First-principles data

Hf3Se4STe, two-dimensional (2D) nanosheet by r²SCAN -> electron affinity 4.88 eV
ordered In0.5Al1.5O3 (space group Cm) by HSE06@PBE -> theoretical band gap 4.80 eV
(10-10)-oriented wurtzite InSb surface, d_slab = 8.0 Å by PBE -> ionization energy 4.44 eV; vs experimental value: InSb (F-43m): ionisation energy 4.8 eV (photoemission threshold)
Cu3InO2 (space group R-3m) by RPBE -> density of states within about 0.2 eV of the Fermi level 0.086 states/eV per atom
P2Te3 (space group Pnma) by PBE -> theoretical smallest direct gap 0.464 eV
(10-10)-oriented alpha-GaN surface, d_slab = 8.4 Å by PBE0@PBE -> theoretical band gap 3.32 eV; vs experimental value: bulk GaN (P63mc): band gap 3.3 eV (298 K)
(010)-oriented ordered Sc0.6In0.4N surface (space group Immm), d_slab = 4.5 Å by r²SCAN -> electron affinity 2.22 eV
(010)-oriented Sc2YN3 surface (space group Immm), d_slab = 9.3 Å by PBEsol -> mean distance to the nearest neighbour 2.214 Å, distance between the film's outermost nuclei 7.033 Å, shortest distance between two atoms 2.175 Å
antiperovskite InSc3C by PET-OMAD-S (machine-learned potential) -> highest zone-centre vibration of the computed cell 528.6 cm⁻¹
(010)-oriented ordered Si0.75Ge0.25 surface (space group Cc), hydrogen-terminated film, 10.0 Å thick by PBEsol -> distance between the film's outermost nuclei other than H 7.943 Å, shortest distance between two atoms other than H 2.313 Å
(11-20)-oriented ZrSiC2 surface (space group R3m), d_slab = 9.9 Å by PBEsol (remark: doubtful: it includes the strain energy of another functional's geometry) -> surface energy 1.36 J/m2
wurtzite InP (space group P63mc), (10-10) surface, 14.2 Å film by LDA -> surface energy 0.69 J/m2; vs experimental value: InP (F-43m): surface energy 0.86 J/m² (single crystal, (110) face, indentation bend fracture)
ordered In0.5Ga0.5Se, two-dimensional (2D) nanosheet by PET-OMat-S (machine-learned potential) -> formation energy -0.51 eV/atom
ordered Zr0.5Ti0.5O2 (space group Pc), neutral O_i, supercell of 24 atoms by PBE -> theoretical widest gap near the Fermi level 2.559 eV, theoretical gap between filled and empty levels 2.559 eV; vs experimental value: undoped Zr0.5Ti0.5O2 (alloy, Pbcn): band gap 3.65 eV (diffuse reflectance at room temperature)
Cs2SnBr2I4 (space group Imm2) by PBEsol -> theoretical band gap 0.21 eV; vs experimental value: Cs2SnBr2I4 (alloy, Fm-3m): band gap 1.4 eV (film, from diffuse reflectance spectra)
CoNiCu2Al6 (space group P3m1), (11-20) surface, 8.1 Å film by r²SCAN (remark: doubtful: it includes the strain energy of another functional's geometry) -> surface energy 1.68 J/m2
HfSiO4 (space group Cmmm) by RPBE -> hole mass (harmonic mean over directions) 1.748 m_e
MgAl2O4 (space group Imma), Si substituting for Al (6-fold site), 1 in 8 by PBEsol (remark: doubtful: it includes the strain energy of another functional's geometry) -> substitution energy 4.03 eV
ordered Ge0.5Si2.5N4 (space group Pm), neutral V_N (site 5 of 8), supercell of 28 atoms by TPSS (remark: doubtful) -> net spin moment of the cell 0.500 μB, largest spin moment on one atom 0.077 μB
PtSnS2Se2 (space group Pm) by r²SCAN+rVV10 -> theoretical widest gap near the Fermi level 0.472 eV, theoretical gap between filled and empty levels 0.472 eV
(100)-oriented PdCoSi2 surface (space group P2_1), d_slab = 13.8 Å by PBE -> work function 4.67 eV
(110)-oriented zinc-blende CdO surface, d_slab = 3.6 Å by PBE -> electron affinity 4.68 eV
Sn2Au2CuAg (space group Immm) by PET-MAD-S 1.6 (machine-learned potential) -> formation energy -0.02 eV/atom
cubic perovskite CsCdF3 (space group Pm-3m), O substituting for F, 8.33% O by PBEsol -> lattice constant a 4.469 Å, mean distance from the doped site to its 2 nearest neighbours 2.205 Å, change in volume per atom 0.172 %
CdMgSSe (space group Pmm2), neutral S_Se, supercell of 32 atoms by HSE06 -> theoretical widest gap near the Fermi level 2.697 eV, theoretical gap between filled and empty levels 2.697 eV
(11-20)-oriented ordered Sr0.5Ca0.5Br2 surface (space group R-3m), d_slab = 7.8 Å by HSE06@PBE -> electron affinity 1.91 eV
Al10InMg (space group C2/m) by PBE -> density of states within about 0.4 eV of the Fermi level 0.379 states/eV per atom, energy of mixing from InAl5 and MgAl5 in the P2/m structure -8.170 meV/atom
LaPd2In (space group P63/mmc), (10-10) surface, 8.0 Å film by PBE (remark: doubtful: it includes the strain energy of another functional's geometry) -> surface energy 1.22 J/m2
MoPtNi (space group Imm2) by PBEsol -> lattice constant a 2.696 Å, lattice constant b 3.756 Å, lattice constant c 7.983 Å
3R-MoS2 (space group R3m), two-dimensional (2D) nanosheet, thickness 1 layer by LDA -> cleavage energy 0.38 J/m2
LaOI (space group P4/nmm), two-dimensional (2D) nanosheet, 2 layers thick by r²SCAN+rVV10 -> theoretical smallest direct gap 3.834 eV; vs experimental value: bulk LaOI (P4/nmm): optical gap 4.82 eV (powder, diffuse reflectance edge)
GaInSeTe (space group P3m1) by r²SCAN -> theoretical band gap 0.40 eV